First-principles data

In the lab, UAs (Fm-3m) shows a formation enthalpy of -234.3 kJ/mol (298.15 K, National Bureau of Standards selected thermochemical value). We ran GGA-PBEsol on UAs (uranium arsenide) (P6_3/mmc, hexagonal) (started as wurtzite) and found that its formation energy from the elements is -0.01 eV/atom. When BaF2 (barium fluoride) (P6_3/mmc, hexagonal) is calculated with EV93 (remark: doubtful), the hole eff. mass (directional harmonic avg.) is 2.608 m_0. When intermetallic Ti2Cu3 (I4/mmm, tetragonal) is calculated with r²SCAN, the electronic density of states near the Fermi level (within about 0.2 eV) is 0.537 states/eV per atom, the spin polarisation near the Fermi level is -18.57 % and the maximum local spin moment is 0.518 μB. We ran MGGAC on intermetallic Ta7In (Cmmm, orthorhombic) and found that its electronic density of states near the Fermi level (within about 0.2 eV) is 0.748 states/eV per atom. We ran HSE on Ba3In2O6 (barium indium oxide) (I4/mmm, tetragonal) and found that its reflectance R at λ = 589 nm is 11.88 %, its refractive index at 589 nm is 2.052, its imaginary part of the refractive index at 589 nm is 0.000, its refractive index at 193 nm is 2.283 and its imaginary part of the refractive index at 193 nm is 0.406. We ran GGA-PBEsol on intermetallic Fe5Pt4Ni (P4/mmm, tetragonal) (+1.5% uniaxial strain along [001], other dimensions held) and found that its electronic density of states near the Fermi level (within about 0.2 eV) is 0.677 states/eV per atom, its spin polarisation near the Fermi level is -40.92 %, its maximum local spin moment is 2.898 μB and its uniaxial stress (+ tensile, − compressive) is 4.827 GPa. When MgMnPt2N (magnesium manganese platinum nitride) (P4/mmm, tetragonal) is calculated with HSE (remark: not the ground state), the calculated E_gap is 0.00 eV. When ZnPtO3 (zinc platinum oxide) (Cmmm, orthorhombic) is calculated with GGA-PBEsol, the atomic volume is 11.1 A^3/atom. When intermetallic TaW4Mo5 (P4/mmm, tetragonal) is calculated with GGA-PBEsol, the atomic volume is 15.6 A^3/atom. When CdPb2Br6 (cadmium lead bromide) (R-3m, rhombohedral) is calculated with r²SCAN+rVV10, the calculated minimum direct energy gap is 2.837 eV. When Sn3Se4 (tin selenide) (C2/m, monoclinic) (-3% biaxial strain in the (001) plane) is calculated with r²SCAN, the lattice parameter a is 15.03 Å, the lattice constant b is 3.908 Å, the c-axis length is 7.276 Å, the ρ is 5.822 g/cm3, the average nearest-neighbor distance is 2.786 Å and the smallest first-neighbour distance of selenium is 2.768 Å. When intermetallic Nb6NiBi2 (P-62m, hexagonal) is calculated with GGA-PBEsol, the calculated E_gap is 0.00 eV.